Computed values

Crystal	Space group	Case	Method	Remark	ω_max(Γ) [1/cm]	observed
B2 CoFe	Pm-3m	-	PBEsol	without LO-TO splitting	249	-
w-BN	P6_3mc	(10-10) biaxial strain, ε = -3%	PBEsol	without LO-TO splitting	1165	unstrained BN (hexagonal layered (h-BN), P63/mmc): highest zone-centre phonon = 1365 cm⁻¹ (powder, Raman spectroscopy)
InS	C2/m	(001) biaxial strain, ε = -0.5%	PBE+D3(BJ)	without LO-TO splitting	292	unstrained InS (Pnnm): highest zone-centre phonon = 317.6 cm⁻¹ (single crystal, 300 K, Raman scattering)
marcasite-type RuAs2	-	under 16 GPa pressure	r2SCAN	without LO-TO splitting	337	-
B1 CaS	-	(111) biaxial strain, ε = +2.4%	AM05	without LO-TO splitting	208	unstrained CaS (Fm-3m): highest zone-centre phonon = 229 cm⁻¹ (single crystal, infrared reflection)
KCdSb	P4/nmm	-	AM05	without LO-TO splitting	142	-
Cd2ZnTe3	Imm2	-	PBEsol	without LO-TO splitting	176	-
MgIn	P4/mmm	-2% biaxial strain in the (110) plane	PET-OMat-S (machine-learned potential)	doubtful: it relaxed to a cell whose proportions differ from the given one's by over 8%; without LO-TO splitting	196	-
In2CuP	Cmcm	-	PET-OMat-S (machine-learned potential)	without LO-TO splitting	367	-
CdI2-type HfSe2	-	(0001) biaxial strain, ε∥ = +3%, ε⊥ = 0	PBE+D3(BJ)	without LO-TO splitting	205	-
Mg2ZrSnO6	Fm-3m	-	PBE	without LO-TO splitting	875	-
Ga2AsBi	P-4m2	(110) biaxial strain, ε = -2.25%	PBE+D3(BJ)	without LO-TO splitting	240	-
CdSnSeTe	P3m1	in the CdZnSeTe lattice	PET-OMAD-S (machine-learned potential)	without LO-TO splitting	224	-
AuCu I	-	-	PBEsol	without LO-TO splitting	202	-
InGaAlSb3	Imm2	-0.5% axial strain in the [001] direction	PET-MAD-S 1.6 (machine-learned potential)	without LO-TO splitting	317	-
WC-type CrC	-	-	PBE	without LO-TO splitting	609	-